First-principles data

| Crystal | Symmetry | System | Theory | Remark | Result | experimental value |
|---|---|---|---|---|---|---|
| Pt4Ni2CuAgAl8 | Imm2 | (001)-plane biaxial strain: +2% | DFT (PBE) | doubtful | ΔE vs. the undeformed cell 4.154 meV atom⁻¹ | - |
| SnGeCS | R3m | pressure: 8 GPa | DFT (PBEsol) | - | N(E) within ~0.2 eV of E_F 0.198 states/eV per atom | - |
| ZrSnSe4 | I-4 | in the unit cell of ZrSnS4 | DFT (PBEsol) | - | nearest-neighbor distance averaged over all atoms 2.527 angstrom; ⟨d_NN⟩ (Se site, 2-fold coordination) 2.535 angstrom | - |
| ordered Sc0.75In0.25N | C2/m | C2/m ordered phase, 46% dissimilar pairs | PBE0 | - | calculated energy gap 2.94 eV | - |
| ordered Ge0.5Si0.5C | P-4m2 | (001)-plane biaxial strain: -2.25% | GLLB-SC | - | calculated minimum vertical band gap 2.942 eV | - |
| DyRh3C | Pm-3m | - | DFT (PBEsol) | - | average volume per atom 14.0 A^3/atom | - |
| Li2LaIn | Fm-3m | on the lattice of Li2MgIn | PBEsol+D3(BJ) | - | N(E) within ~0.2 eV of E_F 0.209 states/eV per atom; Fermi velocity averaged over the Fermi surface 4.047 10⁵ m/s | - |
| ordered Ga0.375Al0.625As | P3m1 | (11-20)-plane biaxial strain: +2.4% | GFN1-xTB (tight binding) | - | ΔE vs. the undeformed cell 9.559 meV atom⁻¹; mean in-plane stress (negative in compression) 2.781 GPa | - |
| wurtzite-derived MgGeN2 | - | [010] axis strained uniaxially by +3% | DFT (PBE) | - | orientationally averaged effective hole mass (harmonic average) 0.555 m₀ | - |
| Hf10NiBi5 | I422 | - | DFT (PBE) | - | largest on-site spin moment 0.000 Bohr magnetons | - |
| Sr3CrN3 | P6_3/m | [1-100] axis strained uniaxially by +3% | DFT (PBE) | - | calculated energy gap 0.00 eV | - |
| CrMnO4 | Cmmm | - | DFT (r2SCAN) | - | N(E) within ~0.2 eV of E_F 0.203 states/eV per atom; near-E_F spin polarization -99.04 %; largest on-site spin moment 2.617 Bohr magnetons | - |
| ordered Mg0.5Zn0.5O | P3m1 | - | DFT-LDA | - | static dielectric constant ε_0 7.2 | - |
| Al2PN | R3m | - | DFT (r2SCAN) | doubtful: it includes the strain energy of another functional's geometry | E_form -0.79 eV per atom | - |
| AgIn | Pm | - | DFT (r2SCAN) | - | average volume per atom 21.0 A^3/atom | - |
| MnTe | P6_3/mmc | (0001)-plane biaxial strain: +3.6% | DFT (PBEsol) | doubtful | N(E) within ~0.2 eV of E_F 0.136 states/eV per atom; ΔE vs. the undeformed cell 13.28 meV atom⁻¹ | - |
| ZrPCl | P3m1 | - | PBE+D3(BJ) | - | electron effective mass m* 1.14 m₀ | - |
| Sc2GeSnO7 | Cm | - | rigid-ion Morse (force field) | doubtful: it relaxed to a cell whose proportions differ from the given one's by over 8%; without LO-TO splitting | top zone-centre optical mode 969 1/cm | - |
| CuAl7 | Cmmm | - | DFT (PBEsol) | - | calculated energy gap 0.00 eV | - |
| Sb2SSeI2 | - | sheet, -1.5% biaxial strain in its plane | PBE+D3 | doubtful | electron effective mass m* 0.49 m₀ | - |
| GaBP2 | P3m1 | - | HSE03 | - | calculated energy gap 0.87 eV | - |
| CSi7 | Pm | [100] axis strained uniaxially by -1.5% | DFT (PBE) | - | average volume per atom 17.4 A^3/atom | - |
| ScCu2GaO4 | P312 | (0001)-plane biaxial strain: -1.5% | DFT (PBEsol) | - | unit-cell parameter a 5.277 angstrom; lattice parameter c 11.48 angstrom; calculated density 5.504 g/cm3; nearest-neighbor distance averaged over all atoms 1.884 angstrom; smallest first-neighbour distance of oxygen 1.829 angstrom; maximum first-shell bond length around oxygen 2.107 angstrom | - |
| In6TeS5 | - | 2D slab, uniaxial strain of -0.75% parallel to the shortest primitive vector | DFT (PBEsol) | doubtful | orientationally averaged effective hole mass (harmonic average) 3.654 m₀ | - |
| MoV3O8 | Cm | at 12 GPa | SevenNet-0 (machine-learned potential) | - | average volume per atom 11.6 A^3/atom | - |
| WFeP8 | P-31c | - | DFT (PBE) | - | unit-cell parameter a 6.183 angstrom; lattice parameter c 8.764 angstrom | - |
| berlinite-type GaPO4 | - | - | DFT (PBE) | - | lowest zone-center optical phonon frequency (negative if imaginary) 52.80 1/cm; mean high-frequency relative permittivity 2.677; polarization-averaged long-wavelength refractive index 1.636; optical anisotropy Δn (n_e − n_o) 0.019 | electronic permittivity = 2.57 (optical), refractive index = 1.603 (quartz type, at 589 nm) |
| ZrVN2 | P-3m1 | -4.5% biaxial strain in the (0001) plane, other dimensions held | DFT (PBEsol) | - | lowest zone-center optical phonon frequency (negative if imaginary) 214.3 1/cm | - |
| CdGeN2 | R3m | - | PET-OMAD-S (machine-learned potential) | - | E_form 0.20 eV per atom | - |
| Ni2Cu5 | R-3m | - | SevenNet-0 (machine-learned potential) | - | elastic stiffness coefficient c44 35.97 GPa; Hill-averaged Poisson ratio 0.374; longitudinal wave velocity of the polycrystalline aggregate 4.796 km s⁻¹; transverse acoustic velocity v_T in polycrystalline form 2.150 km s⁻¹; θ_D from elastic constants 321.0 K | - |
| TaMoC2 | P4/mmm | - | DFT (r2SCAN) | - | K_0 342 GPa | - |
| InAl3P4 | Pm | at 1 GPa | DFT (PBEsol) | - | unit-cell parameter a 6.431 angstrom; b-axis length 3.913 angstrom; lattice parameter c 6.778 angstrom; calculated density 3.112 g/cm3; nearest-neighbor distance averaged over all atoms 2.373 angstrom; smallest first-neighbour distance of phosphorus 2.328 angstrom | - |